DFT results

Compound	Symmetry	System	Functional	Volume [Å³/atom]	measured
AsI3	R-3, No. 148	+2% [1-100] uniaxial strain	PET-MAD-S 1.6+D3(BJ) (machine-learned potential)	39	unstrained AsI3 (R-3): volume = 40.19 Å³/atom (diffraction)
AuO2F6	P-1, No. 2	8 GPa	rev-vdW-DF2	11	AuO2F6 (P-1) at ambient pressure: volume = 13.06 Å³/atom (diffraction)
NbSTe	R3m, No. 160	-	rVV10	24	-
TaNbMo2Al12	Pmmm	-1.2% uniaxial strain along [100]	PBEsol	15	-
PdO2	I41/amd, No. 141	-	SevenNet-l3i5 (machine-learned potential)	13	-
ordered Si0.5Ge0.5	Cc, No. 9	-	CHGNet 0.3.0 (machine-learned potential)	22	-
GeSi2	C2/m	-3% biaxial strain in the (001) plane	PW91	21	-
AlBN2	Amm2, No. 38	6 GPa	MACE-MPA-0+D3(BJ) (machine-learned potential)	10	-
ordered Sn0.2Si0.8C	Imm2, No. 44	(001)-plane biaxial strain: +0.5%	PBEsol	11	-
BaPbZr2O6	Pmm2, No. 25	(001)-plane biaxial strain: +1%	r2SCAN	15	-
WC2	P6222, No. 180	-	PBEsol	9	-
CsBaSb4	Pm	-	PET-OMat-S (machine-learned potential)	41	-
AlCu	R-3m, No. 166	(10-10)-plane biaxial strain: +1.6%	EAM (force field)	13	unstrained AlCu (C2/m): volume = 14.03 Å³/atom (diffraction)
Mo4SSeTe6	Pm, No. 6	+1.5% [010] uniaxial strain	rev-vdW-DF2	24	-
RhIr3O8	Cmmm, No. 65	(001)-plane biaxial strain: +1%	vdW-DF	11	-
K3BiCl6	Fm-3m, No. 225	-	LDA	32	-
Ta3SbO10	Pm, No. 6	-	PBE	14	-
YTiO3	Pm-3m, No. 221	-	r2SCAN	12	YTiO3 (Pnma): volume = 11.55 Å³/atom (293 K, diffraction)
ZrNbO4	P4/mmm, No. 123	-	r2SCAN	11	-
GeSiCSn	R3m	-	rev-vdW-DF2	18	-
ordered In0.5Ga1.5O3	Cm, No. 8	-	PET-MAD-S 1.6 (machine-learned potential)	11	-
V6Co7Ge16	Fm-3m, No. 225	-	PBE	14	-
cubic WC	-	-	MACE-MPA-0 (machine-learned potential)	10	WC (P-6m2): volume = 10.38 Å³/atom (300 K, diffraction)
PdNi	R-3m, No. 166	-0.5% [11-20] uniaxial strain	SevenNet-l3i5 (machine-learned potential)	13	-
SiO2	I41/amd, No. 141	-	r2SCAN	9	SiO2 (P3221): volume = 13.03 Å³/atom (diffraction)
hcp Mg	-	(11-20)-plane biaxial strain: -1.2%	MACE-MPA-0 (machine-learned potential)	22	unstrained Mg (P63/mmc): volume = 23.24 Å³/atom (diffraction)
CoNi3Si4	R3, No. 146	(0001)-plane biaxial strain: -1%	PBEsol	11	-
Fe3NiAs4	Pm, No. 6	-	PBEsol	13	-
cubic Mg2Sn	-	3 GPa	SCAN	24	Mg2Sn (Fm-3m) at ambient pressure: volume = 25.73 Å³/atom (diffraction)
Sr2TiZrO6	P4/mmm, No. 123	6 GPa	rigid-ion Morse (force field)	13	-
Nb4N5	I4/m, No. 87	(100)-plane biaxial strain: -1.5%	PET-MAD-S 1.6 (machine-learned potential)	11	unstrained Nb4N5 (I4/m): volume = 11.28 Å³/atom (diffraction)
Ga3AlN2AsP	Cm, No. 8	-	PET-OMat-S (machine-learned potential)	16	-